Calculated properties

We ran HSE06 hybrid DFT on the (101) face of Zr4AuAg (space group P4/mmm) (12.5 Å thick film) and found that its theoretical energy band gap is 0.0 eV.
When the (110) face of Y2NiIn (space group P4/mmm) (12.0 Å thick film) is calculated with HSE06 hybrid DFT, the theoretical energy band gap is 0.0 eV.
We ran AM05 on La2O3 (space group R-3c) and found that its theoretical energy band gap is 3.9 eV. Experimentally, La2O3 (P-3m1) has a band gap of 5.9 eV.
When the (100) face of SiS2 (space group Pna21) (11.7 Å thick film) is calculated with GW (G₀W₀@r2SCAN), the theoretical energy band gap is 3.3 eV.
We ran r2SCAN meta-GGA on Ge2SnSi2C3 (space group P1) and found that its theoretical energy band gap is 0.0 eV.
When the (010) surface of Y2FeNiGe4 (space group Amm2) (8.2 Å film) is calculated with HSE06 hybrid DFT, the theoretical energy band gap is 0.0 eV.
When MgV5Ru6 (space group Immm) is calculated with HSE06 hybrid DFT, the theoretical energy band gap is 0.0 eV.
When Mo3WS8 (space group Imm2) is calculated with rVV10, the theoretical energy band gap is 0.8 eV.
When Zr5In (space group Cmmm) is calculated with HSE06 hybrid DFT, the theoretical energy band gap is 0.0 eV.
When a (101)-oriented film of Pd4Si (thickness ≈ 9 Å, Pt substituted for the outermost Pd) is calculated with r2SCAN meta-GGA, the theoretical energy band gap is 0.0 eV.
When a (110)-oriented film of HfO2 (thickness ≈ 11 Å, Se substituted for the outermost O) is calculated with r2SCAN meta-GGA, the theoretical energy band gap is 0.0 eV.
We ran r2SCAN meta-GGA on the (100) surface of Ca2CuO2Cl2 (space group I4/mmm) (9.6 Å film) and found that its theoretical energy band gap is 0.0 eV. Experiment gives bulk Ca2CuO2Cl2 (I4/mmm) a band gap of 2.0 eV (single crystal, 77 K, scanning tunnelling spectroscopy).